First-principles data

Calculations on InGaPSb in Pmm2 (-1.2% biaxial strain in the (100) plane) with PBE yield an energy relative to the unstrained structure of 2.978 meV atom⁻¹ and an average in-plane stress (tensile positive) of -1.374 GPa.
Calculations on Mn2P2S3Se3 in R3 (+3% biaxial strain in the (0001) plane) with vdW-DF-cx yield a net spin moment of 0.0 μ_B/atom.
With PBE, we obtain for perovskite BaSnO₃ (remark: doubtful) a ⟨ε∞⟩ of 5.473 and a long-wavelength index of refraction (isotropic average) of 2.340. In the lab, it shows an electronic permittivity of 4.3 (cubic perovskite, single crystal, 300 K, spectroscopic ellipsometry) and a refractive index of 2.09 (cubic perovskite, single crystal, at 600 nm).
Calculations on HfGe2SiO8 in Pmmm (+1% uniaxial strain along [001]) with LDA yield an electron effective mass of 0.33 m0.
With LDA, we obtain for L12 MnNi3 in Pm-3m a density of states within about 0.2 eV of the Fermi energy of 1.274 states/eV per atom, a mean carrier speed at the Fermi energy of 2.192 10⁵ m/s, a spin polarisation of the electronic states near the Fermi level of 13.42 % and a largest local magnetic moment (spin contribution) of 2.949 μB. In the lab, it shows an ordered moment of 3.18 μB (for Mn, ordered alloy, average Mn moment).
With revPBE, we obtain for Pb2 Se1 Te1 in R-3m, #166 a theoretical energy gap of 0.6 eV. Measurements on PbSe0.5Te0.5 (alloy, Fm-3m) find a band gap of 0.3 eV (300 K, optical gap).
Calculations on rhombohedral BaTiO₃ with PBEsol yield a ΔEf of -3.2 eV/atom. As measured, BaTiO3 (P4mm) has a formation enthalpy of -397.6 kcal/mol (298 K).
Calculations on C5SiN8 in R-3m with MACE-MPA-0+D3(BJ) (machine-learned potential) (remark: without LO-TO splitting) yield a highest Γ-point phonon frequency of 1289 cm^-1.